| compound | space group | system | theory | remark | result | experiment |
|---|---|---|---|---|---|---|
| 1T-NbSe2 | - | uniaxially strained by -0.75% along [1-100] | vdW-DF-cx | without LO-TO splitting | maximum zone-center phonon frequency (no LO-TO splitting) 305 1/cm | - |
| LaFeMnSi2 | I-4m2 | - | LDA | - | DOS near EF (about ±0.2 eV) 0.764 states/eV per atom; spin polarisation in the vicinity of the Fermi level -22.90 %; maximum site-projected spin moment 2.295 μB | - |
| GaAl2N3 (gallium aluminum nitride) | Imm2 | 20 GPa | PET-OMat-S (machine-learned potential) | - | volume 10.1 Å^3/atom | - |
| YZn2Si (yttrium zinc silicide) | Amm2 | - | r²SCAN+SOC | - | calculated band gap 0.00 eV | - |
| intermetallic CaAu2AgZn2 | P-3m1 | - | HSEsol | - | calculated band gap 0.00 eV | - |
| RbAsCl3F | P1 | - | WC | - | calculated band gap 3.54 eV | - |
| In2Ga5P7 (indium gallium phosphide) | R3m | - | LDA | doubtful: it includes the strain energy of another functional's geometry | formation energy from the elements -0.31 eV/atom | - |
| Pt8Pd3Au | C2/m | - | GGA-PBEsol | - | polycrystalline P-wave velocity 4.239 km s⁻¹; vt (polycrystal) 1.852 km s⁻¹; Debye temperature (elastic) 252.2 K | - |
| BaCdSn2Te4 (barium cadmium tin telluride) | P2/m | - | HISS+SOC | - | calculated band gap 0.00 eV | - |
| intermetallic Ti3Al | Pmmn | - | GGA-PBEsol | - | formation energy from the elements -0.27 eV/atom | Ti3Al (P63/mmc): formation enthalpy = -101.2 kJ/mol (from fcc Al and alpha-Ti) |
| VTl2F4 | I4/mmm | - | LDA | - | calculated band gap 0.00 eV | - |
| ramsdellite TiO2 | Pnma | -1.2% biaxial strain in the (100) plane | GGA-PBEsol | - | total energy per atom referenced to zero strain 2.452 meV/atom; average in-plane stress (tensile positive) -2.889 GPa | - |
| ordered CdS0.5Se0.5 | P-4m2 | - | GGA-PBEsol | - | volume 26.4 Å^3/atom | - |
| VMoC2 (vanadium molybdenum carbide) | R3m | - | r²SCAN | - | DOS near EF (about ±0.2 eV) 0.481 states/eV per atom; average band velocity magnitude at EF 3.768 10⁵ m/s; direction-averaged ωp 4.430 eV; basal-plane Drude plasma energy ħω_p 4.043 eV; c-axis Drude plasma frequency 5.118 eV; directionally averaged resistivity–mean free path product 10.15 10⁻¹⁶ Ω m² | - |
| In2ZrF6 (indium zirconium fluoride) | C2/m | uniaxially strained by -2% along [100] | r²SCAN | doubtful: the cell may not be fully relaxed | lattice constant c 7.192 angstrom; D_calc 4.187 g/cm3; mean lateral strain ε_lat 0.551 % | - |
| intermetallic Ta2RhAu | P4/mmm | - | GGA-PBEsol | - | DOS near EF (about ±0.4 eV) 0.631 states/eV per atom; highest Γ-point phonon frequency of the simulation cell 207.7 1/cm; ΔH_mix relative to TaRh (P4/mmm) and TaAu (P4/mmm) -19.98 meV/atom | - |
| ordered AuGa0.25Al0.75 | P4/mmm | - | MACE-MPA-0 (machine-learned potential) | - | formation energy from the elements -0.22 eV/atom | - |
| ScTaO4 (scandium tantalum oxide) | I41md | - | r²SCAN | without LO-TO splitting | maximum zone-center phonon frequency (no LO-TO splitting) 846 1/cm | - |
| HfO2 (hafnium oxide) | C2/m | - | r²SCAN | - | D_calc 8.038 g/cm3; ⟨dNN⟩ 1.991 angstrom; lattice constant a 13.13 angstrom; cell parameter along the b axis 3.963 angstrom; lattice constant c 6.994 angstrom; conventional-cell β 107.1 degrees | HfO2 (phase not stated): density = 10.2 g/cm³ |
| ZrPdP (zirconium palladium phosphide) | P-62m | - | PET-OMat-S (machine-learned potential) | - | elastic modulus C44 86.40 GPa; νH 0.311; polycrystalline P-wave velocity 5.566 km s⁻¹; vt (polycrystal) 2.916 km s⁻¹; Debye temperature (elastic) 384.2 K | - |
| InSb (indium antimonide) | P42/mnm | - | GGA-PBEsol | without LO-TO splitting | maximum zone-center phonon frequency (no LO-TO splitting) 188 1/cm | InSb (zinc blende, F-43m): highest zone-centre phonon = 180 cm⁻¹ (Raman spectroscopy) |
| Sc2MoO6 (scandium molybdenum oxide) | I-42m | - | TM | - | conduction-band effective mass 2.40 m0 | - |
| Be1 H1 Sb1 Sr1 | P3m1 | - | GGA-PBEsol | - | volume 18.5 Å^3/atom | - |
| intermetallic PtZn2 | I4/mmm | at the lattice parameters of PtAu2 | rMS-RPBEl | - | DOS near EF (about ±0.2 eV) 0.339 states/eV per atom | - |
| SnZrSi2O7 | C2 | - | HSE | - | calculated band gap 4.19 eV | - |
| intermetallic W2MoPt | P4/mmm | - | LDA | - | volume 15.0 Å^3/atom | - |
| Mn2CoIn | F-43m | - | AM05 | not the ground state | calculated band gap 0.00 eV | - |
| YAlO3 perovskite | - | uniaxially strained by +2.4% along [100] | GGA-PBEsol | - | total energy per atom referenced to zero strain 4.146 meV/atom; applied uniaxial stress (σ > 0 for tension) 5.492 GPa | - |
| hexagonal GeSb4Te7 | P-3m1 | - | HISS | - | calculated band gap 0.61 eV | GeSb4Te7 (amorphous): optical gap = 0.5 eV (film, optical transmission) |
| Ta2AuAl | Cmm2 | - | GGA-PBEsol | - | volume 16.8 Å^3/atom | - |
| Cu1 P3 Si2 | Imm2 | ε_biax = -3% in the (100) plane | r²SCAN | without LO-TO splitting | maximum zone-center phonon frequency (no LO-TO splitting) 558 1/cm | - |
| ZnHg2O3 (zinc mercury oxide) | Cc | - | GGA-PBEsol | doubtful | orientationally averaged effective hole mass (harmonic average) 1.526 m0 | - |